Calculated properties

SnSi5Ge6 (P3m1); PET-OMat-S (machine-learned potential) (remark: without LO-TO splitting); maximum zone-center phonon frequency (no LO-TO splitting) 452 cm⁻¹
orthorhombic CO2 (Pbcn); HSE06+D3; electron effective mass m* 0.71 m₀
ThTeF2 (Pmmn); HSE06 (remark: doubtful); reciprocal of the direction-averaged inverse hole effective mass 0.489 m₀
Co3Ga2Sn2 (R-3m); PET-OMat-S (machine-learned potential); formation energy -0.08 eV per atom
trigonal ordered Hg0.5Cd0.5Se0.5Te0.5 (P3m1), +1.2% uniaxial strain along [1-100]; PET-MAD-S 1.6 (machine-learned potential); average volume per atom 32.5 A^3/atom
Li3PO4 (Pnma), +3% biaxial strain in the (010) plane; r2SCAN; d_max from O to its first coordination shell 1.550 Å; strain along the (010) plane normal -2.361 %
monoclinic In2Ga2BAs5 (C2); HSE06; calculated bandgap energy 0.65 eV
tetragonal FeMnPt3Ni (P4mm), at 4 GPa; PET-OMat-S (machine-learned potential) (remark: not the ground state); average volume per atom 13.0 A^3/atom
Pb2SSe, sheet, +1.6% biaxial strain in its plane; LDA; electron effective mass m* 0.14 m₀
NbW3Ni4Ge4 (Pm), +0.75% biaxial strain in the (001) plane; HSE06; calculated bandgap energy 0.00 eV
tetragonal FeCo8 (I4/mmm), +1% uniaxial strain along [110]; PBEsol; average volume per atom 10.5 A^3/atom
monoclinic Zr8MnNi (C2/m), -1.5% uniaxial strain along [010]; r2SCAN; average volume per atom 20.3 A^3/atom
monoclinic Fe3Au5 (P2/m); HSE06 (remark: not the ground state); N(E) within ~0.4 eV of EF 0.341 states/eV per atom; largest local spin magnetic moment μ_spin 3.546 Bohr magnetons
trigonal IrC6N6H3 (P-31m); HSE06 (remark: doubtful); electron effective mass m* 1.11 m₀
NbSe2Cl2, sheet, -1% uniaxial strain in its plane, at right angles to a shortest lattice vector; HSE06; lattice parameter along the a axis 6.405 Å; b-axis lattice constant 11.27 Å; average distance from each atom to its closest neighbor 2.464 Å; thickness excluding van der Waals radii 4.340 Å; shortest bond length from Nb to its first coordination sphere 2.595 Å; d_max from Nb to its first coordination shell 2.914 Å
Ni8PdAu3 (P-6m2); EAM (force field) (remark: without LO-TO splitting); maximum zone-center phonon frequency (no LO-TO splitting) 238 cm⁻¹
SrMg6Al2 (P4/mmm), +1.5% biaxial strain in the (001) plane, other dimensions held; r2SCAN; average distance from each atom to its closest neighbor 2.958 Å; shortest bond length from Sr to its first coordination sphere 3.560 Å; d_max from Sr to its first coordination shell 3.764 Å
orthorhombic AsNS2Cl6 (Immm), on the lattice of SbNS2Cl6; evGW0@r²SCAN; calculated minimum direct band gap 4.119 eV
orthorhombic LiCuZnHfS4 (P222), -1% uniaxial strain along [010]; PET-MAD-S 1.6 (machine-learned potential); average volume per atom 20.3 A^3/atom
tetragonal Mo2Al3 (I4/mmm), at 1.5 GPa; LDA; average volume per atom 14.6 A^3/atom
monoclinic C8H10N2 (P21/c), at 2 GPa; GW (G0W0@PBEsol); calculated minimum direct band gap 8.967 eV
Sb2O3 (R-3c); r2SCAN; average volume per atom 15.6 A^3/atom [lab value: Sb2O3 (Fd-3m): volume 17.34 Å³/atom (diffraction)]
Ga4NP2As (P3m1), P3m1 order with 10% unlike pairs; rMS-RPBEl (remark: doubtful: it includes the strain energy of another functional's geometry); energy relative to the P3m1 ordering with 20% unlike pairs -0.687 meV atom⁻¹
triclinic C9H7N5 (P-1), at 4.5 GPa; HSE06+D3; calculated bandgap energy 4.45 eV